Calculated properties

At the diffusion Monte Carlo on cohesion (with LDA's fixed nodes, against r²SCAN) level, BaCd2Cl6 in P-31m shows a correction by diffusion Monte Carlo to the cohesive energy of -0.07 eV per atom.

At the the RPA on formation and cohesion (on r²SCAN's orbitals) level, kagome iron monostannide (remark: from white Sn) shows a formation energy by the RPA of -0.05 eV per atom.

According to r2SCAN, B2 FeRh in Pm-3m has a shear modulus of 86 GPa and a Young's modulus of 229 GPa. Experimentally, it has a Young's modulus of 170 GPa (measured Young's modulus).

According to r2SCAN, MgBe2Te3 in Cc has a net magnetic moment of 0.00 μB per atom.

According to r2SCAN, the (121) surface plane of Ni3B (trinickel boride) in Pnma (spin-paired calculation) has a surface energy of 2.62 J/m².

At the r2SCAN level, the (10-12) TaAu2 surface in P6/mmm shows a surface energy of 1.71 J/m².

At the r2SCAN level, the (10-17) surface of MoBe3 in R-3m shows a surface energy of 3.14 J/m².

At the derived from the RPA on the spins' coupling (on r²SCAN+U's orbitals) level, CaFe2Si4O12 in C2 shows a lead of the best antiparallel order over parallel spins by the RPA of 5.3 meV per magnetic atom.

According to r2SCAN, the (111) Hf2NbIn surface in Fm-3m has a work function of 3.92 eV.

At the r2SCAN level, Mn2Al in I4/mmm shows a largest atomic moment of 3.12 μB, a magnetisation of 0.00 T, a size of the spin polarisation at Fermi level of 0.00 % and a lead of parallel spins over the best other order of -41 meV per magnetic atom.

According to r2SCAN, MgPtBi in F-43m has a net magnetic moment of 0.00 μB per atom.

At the r2SCAN level, PbCu2Se2S in Cmc21 shows a shear modulus of 10 GPa and a Young's modulus of 28.5 GPa.